Computed values

r²SCAN run on Au₂CaSnSe₂Te₂ in C2 (remark: doubtful) finished: electron effective mass = 0.65 electron masses
SG4 run on Ca₂PtO₄ in Cmmm finished: volume = 14 Å³ per atom
PBEsol run on Cu₂CdPbTe₄ in I4̄2m finished: elastic constant C33 = 62.06 GPa, elastic constant C44 = 21.23 GPa, Poisson's ratio (Hill average) = 0.352, longitudinal speed of sound in a polycrystal = 3.244 km/s, transverse speed of sound in a polycrystal = 1.552 km/s, elastic Debye temperature = 166.7 K
PBEsol run on InGa2Al3As4Sb2 in Cm finished: volume = 26 Å³ per atom
WC run on LaPtCu₄ in F4̄3m finished: density of states within about 0.2 eV of the Fermi level = 0.517 states/eV per atom
HSE06 run on In₄Al₂As₃P₃ in P3m1 finished: calculated band gap = 1.4 eV
RPA@r²SCAN run on KBaAs in F4̄3m finished: formation energy = -0.9 eV per atom
PET-OMat-S (machine-learned potential) run on La₂NiZn in Amm2, (001)-plane biaxial strain: +3% finished: lowest optical phonon at the zone centre (negative if imaginary) = 51.14 cm⁻¹
r²SCAN run on MgZn4SeTe4 in Imm2, +2.4% uniaxial strain along [001] finished: longest distance from Zn to its first shell of neighbours = 2.651 Å, mean transverse strain = -0.849 %
PET-OMAD-S+D3(BJ) (machine-learned potential) run on ordered BaS₀.₂₅Se₀.₇₅ in Cmmm (remark: without LO-TO splitting) finished: highest zone-center phonon = 179 cm⁻¹
LDA run on GaAl₂As₂Sb in Imm2, (010)-plane biaxial strain: +1.2% finished: calculated band gap = 1.0 eV
MACE-MPA-0 (machine-learned potential) run on Hf₂TiAl in P4/mmm finished: volume = 19 Å³ per atom
rMS-RPBEl run on Ca₂LaSc in P4mm, in the unit cell of Ca₂LaY finished: density of states within about 0.2 eV of the Fermi level = 1.429 states/eV per atom, mean Fermi velocity = 1.245 10⁵ m/s
HSEsol run on NaAlSe₂S in Cm finished: calculated band gap = 0.8 eV
optPBE-vdW run on Y4Te5Se3 in Fmm2 (remark: doubtful: the cell and its end members may not have kept one structure) finished: energy of mixing from YTe2 and YSe2 in the P4/nmm structure = 31.78 meV/atom
r²SCAN run on zinc blende AlSb, (110)-plane biaxial strain: +2.4% (remark: without LO-TO splitting) finished: highest zone-center phonon = 308 cm⁻¹; vs experiment: unstrained AlSb (F-43m): highest zone-centre phonon = 319 cm⁻¹ (infrared reststrahlen reflectivity)
PET-OMat-S (machine-learned potential) run on Ba₂AuCuAl₆ in R3̄m finished: elastic constant C44 = 24.25 GPa, Poisson's ratio (Hill average) = 0.335, longitudinal speed of sound in a polycrystal = 4.099 km/s, transverse speed of sound in a polycrystal = 2.042 km/s, elastic Debye temperature = 237.4 K
SOGGA run on In₄AlAsBi₄ in R3m finished: volume = 34 Å³ per atom
r²SCAN run on RbBrF₂ in P6₃/mmc finished: hole mass (harmonic mean over directions) = 2.865 m_e
HSE03 run on ZrS in P4/nmm, (001)-plane biaxial strain: +2% finished: calculated band gap = 0.0 eV; vs experiment: unstrained ZrS (NaCl type, Fm-3m): band gap = 0 eV (a metal, no gap)
LAK run on MnFeInGa in Pmmm, biaxially strained by -3% in the (010) plane, cell otherwise fixed finished: density of states within about 0.2 eV of the Fermi level = 0.330 states/eV per atom, mean Fermi velocity = 6.943 10⁵ m/s, spin polarisation near the Fermi level = -11.79 %, largest spin moment on one atom = 3.571 μB
r²SCAN run on Mg₂CdZn₃Se₆ in P3m1 finished: lowest optical phonon at the zone centre (negative if imaginary) = 25.17 cm⁻¹, mean electronic relative permittivity = 5.561, long-wavelength refractive index (mean over directions) = 2.358
PET-OMAD-S+D3(BJ) (machine-learned potential) run on ordered As₂Se₁.₅Te₁.₅ in Cm, (100)-plane biaxial strain: -1% (remark: without LO-TO splitting) finished: highest zone-center phonon = 225 cm⁻¹
PBEsol run on KLiCdTe2 in I-4m2 finished: lowest optical phonon at the zone centre (negative if imaginary) = 58.14 cm⁻¹, mean electronic relative permittivity = 6.331, lattice thermal conductivity along the c axis at 300 K = 0.514 W/(m K), long-wavelength refractive index (mean over directions) = 2.516
PBEsol run on Sr3CaMg2Se6 in C2 finished: volume = 26 Å³ per atom
HSE06 run on La2AsTe in R-3m, -1% biaxial strain in the (11-20) plane (remark: without LO-TO splitting) finished: highest zone-center phonon = 182 cm⁻¹
r²SCAN run on WBiO4 in Pnc2 finished: volume = 15 Å³ per atom
r²SCAN+D3(BJ)-ATM run on Ca₄N₂ClI in R3̄m finished: static dielectric constant = 13
r²SCAN run on Li2LaGaO4 in I-42m finished: density = 5.146 g/cm³, mean distance to the nearest neighbour = 1.960 Å, lattice constant a = 5.261 Å, lattice constant c = 6.680 Å, mean distance from the Ga site to its 4 nearest neighbours = 1.856 Å
MACE-MPA-0 (machine-learned potential) run on Hg6S3Se2Te in P3m1 finished: volume = 30 Å³ per atom
HSE06 run on A15 Ti₃Pt, biaxially strained by +2% in the (111) plane, cell otherwise fixed (remark: without LO-TO splitting) finished: highest zone-center phonon = 293 cm⁻¹
optPBE-vdW run on Ti6Zn4AlCd in C2/m finished: density of states within about 0.4 eV of the Fermi level = 1.021 states/eV per atom, spin polarisation near the Fermi level = -6.99 %, largest spin moment on one atom = 0.291 μB